## Rb2Pt2Ge in P-3m1, no spin
optB86b-vdW results
calculated band gap: 0.00 eV

## (131) SnCaBa$_{4}$Si$_{8}$B$_{4}$O$_{28}$ surface in Fmm2, No. 42
r²SCAN results
surface energy per unit area: 1.24 J m⁻²

## V5SiC2 in I4/mcm
LDA results
formation energy: -0.63 eV atom⁻¹

## Y8Ta8Pt48C in I4mm, no spin
r²SCAN results
formation energy: -0.85 eV atom⁻¹

## GaDy$_{3}$O$_{6}$ in Cmc2$_{1}$, No. 36
r2SCAN+rVV10 results
shear modulus G: 71 GPa
tensile modulus: 186 GPa

## Mo$_{7}$FeBa$_{24}$O$_{48}$ in P1, No. 1
r²SCAN results
formation energy: -2.75 eV atom⁻¹

## Y16BiMo15O48 in P-1
r2SCAN+U results
net magnetization: 0.04 μB per atom

## beta-Mo$_{2}$HfO$_{8}$
HSE06 with spin-orbit coupling where it matters, over all directions results
CBM effective mass: 1.59 mₑ

## Zn$_{2}$PtMn in Fm-3m, No. 225
r²SCAN results
largest local moment: 3.91 μ_B
magnetisation μ$_{0M}$: 0.81 T
abs(P(E$_{F}$)): 2 %
energy of the lowest non-ferromagnetic order relative to the ferromagnetic state: 124 meV per magnetic atom

## (110) Rh$_{5}$Fe$_{11}$ surface in P4/mmm, No. 123
r²SCAN results
surface energy per unit area: 2.38 J m⁻²

## Zr2Co17 in P63/mmc
r²SCAN results
formation energy: -0.07 eV atom⁻¹

## CuGeAsSe in Pmn21
HSE06 results
calculated minimum direct band gap: 0.35 eV
mass per unit volume: 5.48 g/cc
decomposition energy ΔE$_{d}$ (compound minus competing phases): -23 meV/atom

## Bi$_{2}$Pb$_{3}$Te$_{2}$Se$_{4}$ in R-3m, No. 166
r2SCAN+rVV10 results
shear modulus G: 22 GPa
tensile modulus: 56 GPa

## Al2SeO6 in P42/mnm
r²SCAN results
shear modulus G: 157 GPa
tensile modulus: 384 GPa

## Bi$_{3}$Sc$_{4}$Te in P6$_{3}$/mmc, No. 194
r2SCAN+rVV10 results
shear modulus G: 38 GPa
tensile modulus: 97 GPa

## rocksalt TiC in Fm-3m, No. 225
PBEsol results
incompressibility: 268 GPa
experiment: bulk modulus = 242 GPa (rock-salt)

## ordered ZnTe$_{0.8}$Se$_{0.2}$ in P3m1, No. 156
r²SCAN results
incompressibility: 52 GPa

## TaBeZn in Imma, (211) surface
r²SCAN results
surface energy per unit area: 2.49 J m⁻²

## NO$_{2}$SbF$_{6}$ in Cmmm, No. 65, gap: G0W0
the Bethe-Salpeter equation (on r2SCAN's bands) results
S$_{1}$ exciton binding energy (BSE): 3.325 eV
E(first bright exciton) − E(S$_{1}$): 1582 meV
energy spacing from the lowest singlet exciton (S$_{1}$) to the first nondark one: 1354 meV
first bright exciton's total oscillator strength: 0.14 per nm³
polarization-maximized oscillator strength of the lowest bright excitonic transition: 0.4 per nm³
exciton singlet–triplet splitting: 1431.1 meV

## Zr$_{3}$SrN$_{4}$ in I4/mmm, No. 139
r²SCAN results
V/N: 13.2 Å^3/atom

## C2HCl5 in P21/c
r2SCAN+rVV10 results
mass per unit volume: 2.09 g/cc
decomposition energy ΔE$_{d}$ (compound minus competing phases): 42 meV/atom
E$_{coh}$: 3.36 eV atom⁻¹

## Y$_{2}$CS in P6$_{3}$/mmc, No. 194
HSE06 results
net magnetization: 0.00 μB per atom

## BeCu$_{2}$GeTe$_{4}$ in I-42m, No. 121
r2SCAN+rVV10 results
mass per unit volume: 5.89 g/cc
decomposition energy ΔE$_{d}$ (compound minus competing phases): 32 meV/atom
E$_{coh}$: 3.43 eV atom⁻¹

## Sn$_{3}$AuBa in I4mm, No. 107
LDA results
V/N: 26.9 Å^3/atom
experiment: volume = 27.75 Å³/atom (293 K, diffraction)